{"formula": "Cd3HgSe4 (cadmium mercury selenide)", "sg": "No. 8", "xc": "GW (G₀W₀@r²SCAN)", "theoretical band gap [eV]": 1.0}
{"formula": "Cs2Li4Br5Cl", "sg": "No. 121", "xc": "hybrid DFT (HSE06)", "theoretical band gap [eV]": 5.8}
{"formula": "Mg2PbS3 (magnesium lead sulfide)", "sg": "No. 164", "case": "biaxially strained by +2% in the (0001) plane", "xc": "hybrid DFT (HSE06)", "theoretical band gap [eV]": 2.0}
{"formula": "MgCdO2 (magnesium cadmium oxide)", "sg": "No. 59", "xc": "SCAN", "theoretical band gap [eV]": 1.6}
{"formula": "RbKNaSb (rubidium potassium sodium antimonide)", "sg": "No. 186", "xc": "DFT (r2SCAN)", "theoretical band gap [eV]": 0.8}
{"formula": "In3AlP2As2", "sg": "P3m1", "xc": "RS-DDH+SOC", "theoretical band gap [eV]": 0.9}
{"formula": "B3PAsSb", "sg": "No. 156", "case": "biaxially strained by -0.75% in the (0001) plane", "xc": "DFT (PBEsol)", "theoretical band gap [eV]": 0.3}
{"formula": "perovskite-type LaRh3B", "xc": "MGGAC", "theoretical band gap [eV]": 0.0, "observed": "band gap = 0 eV (a metal, no gap)"}
{"formula": "AgSbTe2", "sg": "No. 62", "xc": "hybrid DFT (HSE06)", "theoretical band gap [eV]": 1.2, "observed": "AgSbTe2 (rocksalt, Fm-3m): band gap = 0.01 eV"}
{"formula": "PtS2 (platinum sulfide)", "sg": "No. 186", "case": "biaxially strained by +0.8% in the (0001) plane", "xc": "LDA (VWN)", "theoretical band gap [eV]": 0.7, "observed": "unstrained PtS2 (P-3m1): band gap = 0.95 eV (layer-type structure)"}
{"formula": "Cu3Te2 (copper telluride)", "sg": "No. 155", "case": "at the lattice parameters of Pd3Te2", "xc": "revTPSS", "theoretical band gap [eV]": 0.0}
{"formula": "Zr3S2Se4", "sg": "No. 146", "case": "1.5 GPa", "xc": "DFT (LDA)", "theoretical band gap [eV]": 0.2}
{"formula": "YCuAs (yttrium copper arsenide)", "sg": "No. 187", "xc": "hybrid DFT (HSE06)", "theoretical band gap [eV]": 0.0}
{"formula": "LaAgOS", "sg": "No. 129", "xc": "hybrid DFT (HSE06)", "theoretical band gap [eV]": 2.4}
{"formula": "PdPt5Fe2", "sg": "I4/mmm", "xc": "r²SCAN+rVV10", "remark": "not the ground state", "theoretical band gap [eV]": 0.0}
{"formula": "Cd4HgTe5 (cadmium mercury telluride)", "sg": "No. 119", "xc": "optB88-vdW", "theoretical band gap [eV]": 0.2, "observed": "Cd4HgTe5 (alloy, F-43m): band gap = 1.05 eV (300 K, optical transmission)"}